compound  symmetry  case  theory  remark  result  expt.
Ba2RuInO6  Fm-3m  (111) plane strained biaxially by +1.5%, remaining dimensions unchanged  HSE06 hybrid DFT  not the ground state  mean distance to the nearest neighbour 2.169 Å; shortest distance from In to its first shell of neighbours 2.175 Å; longest distance from In to its first shell of neighbours 2.175 Å  -
SrAg2Te2  P-3m1  -  HSE06 hybrid DFT  -  electron effective mass 0.14 m_e  -
PdRuF6  R-3  (0001)-plane biaxial strain: -1%  r2SCAN meta-GGA  doubtful: two programs disagree under PBEsol  magnetic moment 0.00 μB/atom  -
CuNCO  Cmcm  -  rVV10  -  electron effective mass 0.59 m_e  -
Ti3Te5Se  R3  -  rVV10  -  volume 27.2 Å³/atom  -
AcInTe2  P21/m  -  r2SCAN meta-GGA  -  lowest optical phonon at the zone centre (negative if imaginary) 42.77 cm⁻¹; mean electronic relative permittivity 11.69; long-wavelength refractive index (mean over directions) 3.419  -
Ca2LaS3  P-3m1  -  LDA (VWN)  -  density of states within about 0.2 eV of the Fermi level 0.289 states/eV per atom  -
Al3BN2P2  P-4m2  -  PET-OMAD-S (machine-learned potential)  -  volume 12.8 Å³/atom  -
B20 RuGe  P213  uniaxial [110] strain of -0.5%  B3PW91  doubtful  calculated smallest direct gap 1.094 eV  unstrained RuGe (B20 cubic, P213): band gap = 0.15 eV (ceramic, electrical resistivity)
MgSnF6  Fm-3m  -  DFT-LDA  doubtful  hole mass (harmonic mean over directions) 2.613 m_e  -
LiNbO3-type zinc metagermanate  R3c  -  r²SCANh  -  calculated smallest direct gap 3.334 eV  -
LaLuSe3  Pnma  -  DFT (PBEsol)  -  static dielectric constant 21.1  -
BePb3Sn2Te6  C2/m  -  HSE06 hybrid DFT  -  calculated band gap 0.47 eV  -
Cu2GeSTeSe  P21  -  r2SCAN meta-GGA  -  volume 22.0 Å³/atom  -
Cs2Sn2Te5S  P1  -  r2SCAN meta-GGA  -  longitudinal speed of sound in a polycrystal 2.063 km/s; transverse speed of sound in a polycrystal 1.117 km/s; elastic Debye temperature 106.5 K  -
TaNi5  P-62m  -  BEEF-vdW  -  volume 12.0 Å³/atom  -
CdZnGeSe4  I-4  uniaxial [100] strain of +2.4%  DD-RSH-CAM  -  calculated band gap 2.11 eV  -
Zn3CdP8  P1  -  r2SCAN meta-GGA  -  density 3.749 g/cm³; mean distance to the nearest neighbour 2.250 Å; lattice constant a 5.056 Å; lattice constant b 5.180 Å; lattice constant c 9.408 Å; mean distance from Cd to its 4 nearest neighbours 2.540 Å  -
Na2TiF6  P-31m  -  r2SCAN meta-GGA  -  lowest optical phonon at the zone centre (negative if imaginary) 51.68 cm⁻¹; mean electronic relative permittivity 2.162; long-wavelength refractive index (mean over directions) 1.470; birefringence (extraordinary less ordinary index) 0.009  Na2TiF6 (P321): refractive index = 1.419 (at 589 nm, middle principal value)
Sc3SeS2  Immm  -  MACE-MPA-0 (machine-learned potential)  -  volume 18.5 Å³/atom  -
Ba3SrO4  Cmmm  -  DFT (PBEsol)  -  lowest optical phonon at the zone centre (negative if imaginary) 47.84 cm⁻¹; mean electronic relative permittivity 4.206; long-wavelength refractive index (mean over directions) 2.051  -
BaNbNO2  P4mm  -  DFT (PBEsol)  -  volume 14.2 Å³/atom  -
TaRuRhGa  F-43m  -  TPSS  -  density of states within about 0.2 eV of the Fermi level 0.959 states/eV per atom; mean Fermi velocity 2.442 10⁵ m/s  -
SnGeSeTe  P21/m  -  rVV10  -  formation energy -0.23 eV/atom  -
Ca2CrSbO6  C2/m  -  PET-OMat-S (machine-learned potential)  -  shear modulus (Hill average) 79.48 GPa; Young's modulus (Hill average) 203.4 GPa; Poisson's ratio (Hill average) 0.280; longitudinal speed of sound in a polycrystal 7.334 km/s; transverse speed of sound in a polycrystal 4.057 km/s; elastic Debye temperature 587.3 K  -
SrLaPd2Sb2  P-3m1  -  HSE06 hybrid DFT  -  volume 26.4 Å³/atom  -
Ti6O  P-31m  (11-20)-plane biaxial strain: +2%  r2SCAN meta-GGA  without LO-TO splitting  highest zone-center phonon 501 cm-1  -
Pt2NiSi6  P-3m1  -  r2SCAN meta-GGA  -  volume 15.1 Å³/atom  -
B7N4As3  I-4m2  -  DFT (PBEsol)  without LO-TO splitting  highest zone-center phonon 985 cm-1  -
Be2Br3Cl  P1  -  DFT-LDA  -  volume 23.5 Å³/atom  -
β-cristobalite SiO2  I-42d  +3.6% shear strain between [110] and [001]  MS-B86bl  -  energy relative to the unstrained cell 1.690 meV/atom; shear stress 1.064 GPa  -
Ti3Pd  Pm-3n  -  N12  -  formation energy -0.30 eV/atom  -